Computed values

half-Heusler BiNiLu (space group F-43m) by DFT (PBEsol) -> a 6.311 Å; vs experiment: a = 6.34 Å (half-Heusler (MgAgAs type), single crystal, X-ray diffraction)
Al2CuRh (space group P4/mmm), Hg_{Al} center, 1 out of 16 by DFT (PBEsol) -> a 2.974 Å, c-axis length 5.999 Å, average of the 8 shortest interatomic distances from the doping site 2.708 Å, volumetric strain based on volume per atom 1.643 %
W2Mo2S7Te (space group Cm) by rVV10 -> a 26.31 Å, b-axis lattice constant 3.258 Å, c-axis length 5.623 Å
SiC (space group I-4m2), B_{C} center, +1% biaxial strain in the (001) plane, 1/16 doping by DFT (PBE) -> a 3.133 Å, c-axis length 4.375 Å, average of the 4 shortest interatomic distances from the doping site 1.956 Å, volumetric strain based on volume per atom 0.693 %
MoWSe3S (space group P3m1) by PBE+D3(BJ) -> a 3.246 Å, c-axis length 12.59 Å
Si3C5 (space group P-43m) by DFT (PBE) -> a 4.207 Å
C15 Fe2Hf (space group Fd-3m) by DFT (PBE) -> a 6.992 Å; vs experiment: a = 7.028 Å (C15, 298 K)
thenardite (Na2SO4), Cd_{Na} center, 1 out of 8 by DFT (r2SCAN) -> a 5.940 Å, b-axis lattice constant 9.766 Å, c-axis length 12.37 Å, average of the 6 shortest interatomic distances from the doping site 2.609 Å, volumetric strain based on volume per atom 3.743 %